[PET-MAD-S 1.6 (machine-learned potential)] Sn2GeSi [Pmm2]: bulk modulus = 53 GPa
[Stillinger-Weber (force field)] Hg2SeTe [P3m1]: bulk modulus = 46 GPa
[MACE-MPA-0 (machine-learned potential)] Bi4As [I4/mmm] (remark: doubtful: it relaxed to a cell whose proportions differ from the given one's by over 8%): bulk modulus = 40 GPa
[MACE-MPA-0+D3(BJ) (machine-learned potential)] TlSbO2 [P4mm]: bulk modulus = 22 GPa
[DFT-PBEsol] MgZr3 [Pm-3m]: bulk modulus = 86 GPa
[DFT-PBE] La2PN [P4/mmm]: bulk modulus = 81 GPa
[DFT-PBEsol] zinc blende cadmium oxide: bulk modulus = 105 GPa; vs observed: CdO (Fm-3m): bulk modulus 140 GPa
[DFT-r2SCAN] In2ScGaO6 [P-6m2]: bulk modulus = 182 GPa
[DFT (LDA)] TiInN2 [P4/mmm]: bulk modulus = 233 GPa
[MACE-MPA-0 (machine-learned potential)] CaMgNb2P4 [P4/mmm], with the lattice vectors of CaMgTi2P4: bulk modulus = 95 GPa
[DFT-PBEsol] zinc blende ZnS: bulk modulus = 79 GPa; vs observed: bulk modulus 75.2 GPa (sphalerite, adiabatic)
[PET-OMAD-S (machine-learned potential)] cubic perovskite magnesium metastannate: bulk modulus = 166 GPa
[SevenNet-l3i5 (machine-learned potential)] Ga2PSb [P-4m2], with the lattice vectors of In2PSb: bulk modulus = 10 GPa
[AM05] AgCu3O2 [R-3m]: bulk modulus = 93 GPa
[PET-OMat-S (machine-learned potential)] Nb2TiHfO8 [Pmmm]: bulk modulus = 211 GPa
[DFT-r2SCAN] Hg3S2Se [P3m1]: bulk modulus = 55 GPa
[DFT (LDA)] Ga4Te2SeS [P3m1]: bulk modulus = 32 GPa
[DFT-PBE] indium phosphide [P63/mmc]: bulk modulus = 72 GPa; vs observed: InP (F-43m): bulk modulus 71.1 GPa
[SevenNet-l3i5 (machine-learned potential)] Nb5MoC3N3 [P3m1]: bulk modulus = 277 GPa
[SevenNet-0 (machine-learned potential)] ScGaAl2O6 [R3]: bulk modulus = 203 GPa
[DFT-PBEsol] Cs2InAlCl6 [Fm-3m]: bulk modulus = 23 GPa
[SevenNet-l3i5 (machine-learned potential)] cubic hafnium oxide: bulk modulus = 252 GPa; vs observed: HfO2 (PbCl2 type, Pnma): bulk modulus 340 GPa
[PET-OMAD-S (machine-learned potential)] HfVWC2 [R3m]: bulk modulus = 234 GPa
[MACE-MPA-0 (machine-learned potential)] dirhodium phosphide [Fm-3m]: bulk modulus = 234 GPa
[MACE-MPA-0 (machine-learned potential)] ZrTaCSi [R3m]: bulk modulus = 130 GPa
[DFT-PBEsol] ZnO [F-43m]: bulk modulus = 145 GPa; vs observed: ZnO (wurtzite, P63mc): bulk modulus 143.58 GPa (single crystal, 293 K, adiabatic, Hill average, ultrasonic pulse)
[PET-OMAD-S (machine-learned potential)] TiNb2CN2 [P3m1]: bulk modulus = 280 GPa
[DFT-PBE] fluorite TiO2 [Fm-3m]: bulk modulus = 251 GPa; vs observed: TiO2 (tetragonal): bulk modulus 210 GPa (single crystal, adiabatic, ultrasonic)
[GFN1-xTB (tight binding)] In6N5P [Cm]: bulk modulus = 72 GPa
[DFT-PBEsol] rock salt indium antimonide: bulk modulus = 58 GPa; vs observed: InSb (F-43m): bulk modulus 46.9 GPa (298 K, from single-crystal elastic constants)
[DFT-PBEsol] AgTlSe [Pnma], with the lattice vectors of AgTlTe: bulk modulus = 28 GPa
[DFT-PBE] InAlSb2 [R3m], with the lattice vectors of GaAlSb2: bulk modulus = 65 GPa